Calculated properties

Crystal	Symmetry	System	Method	Computed band gap [eV]	experiment
InC2	P4_2/mmc	-	r²SCAN+rVV10	0.00	-
CrNCl	Pmmn	-	hybrid DFT (HSE06)	0.00	-
LiTl2CuSiTe4	P1	-	HSE06 with spin-orbit coupling	0.88	-
B34O9S28	P1	-	hybrid DFT (HSE06)	3.33	-
MnCoNi2Ge2	Pmma	-	DFT (r2SCAN)	0.00	-
SrInRuO5	Pna21	-	DFT (r2SCAN)	1.26	-
Cs9MgAs8Cl7	P-42m	start: HSE06	GW (G0W0@HSE06)	2.87	-
Ag2HfSiO5	Fmmm	-	DFT (r2SCAN)	1.80	-
K2CuMn2(SeH)Se3	Aem2	-	DFT (r2SCAN)	1.77	-
Ca4Fe5VO14	Pma2	-	hybrid DFT (HSE06)	3.12	-
Al2SbAs	I-42d	-	DFT (r2SCAN)	1.58	-
CuZnGaS3	I2_12_12_1	-	DFT (r2SCAN)	1.41	-
PdS2	P2/m	no spin	r²SCAN+rVV10	0.42	PdS2 (Pbca): band gap 0.7 eV
Ni2FeF7	P2_1/c	-	r²SCAN+U	3.24	-
MnP	P6_3/mmc	-	DFT (r2SCAN)	0.00	MnP (Pnma): band gap 0 eV (a metal, no gap)
Cu3VO6	P-1	-	hybrid DFT (HSE06)	2.21	-
Ir2AsP3	P2_1	-	hybrid DFT (HSE06)	1.26	-
Fe3NS2	I-4m2	-	DFT (r2SCAN)	0.00	-
TiTeF8	Pnma	-	r²SCAN+rVV10	4.63	-
CrCoRuSi	F-43m	-	DFT (r2SCAN)	0.00	-
Mg4Si2O7(OH)2·H2O	Cm	-	hybrid DFT (HSE06)	6.19	-
Ta2MnCo5B2	P4/mbm	-	DFT (r2SCAN)	0.00	-
CoNiIr3In2	P1	-	DFT (r2SCAN)	0.00	-
B14Se5	Cmcm	-	r²SCAN+rVV10	2.19	-
Cs3Sb2Br9	P-3m1	-	r²SCAN+rVV10	2.01	optical gap 2.31 eV (layered vacancy-ordered perovskite, powder, UV-vis reflectance)
PbBe(CO3)2	C2	-	hybrid DFT (HSE06)	5.63	-
andalusite (Al2SiO5)	-	-	hybrid DFT (HSE06)	6.83	band gap 9.2 eV (andalusite, 300 K, normal-incidence specular reflectance)
Ca2CoO4	P21/c	-	hybrid DFT (HSE06)	3.09	-
Na3MoO4F	Pnma	-	hybrid DFT (HSE06)	6.20	-
Ac4Ni4PtHf4Sn3Sb2F10	P3m1	-	hybrid DFT (HSE06)	0.00	-
Cu2CoScO5	P6_3mc	-	r²SCAN+U	0.00	-
KAu3Te2	P-3m1	-	hybrid DFT (HSE06)	1.27	-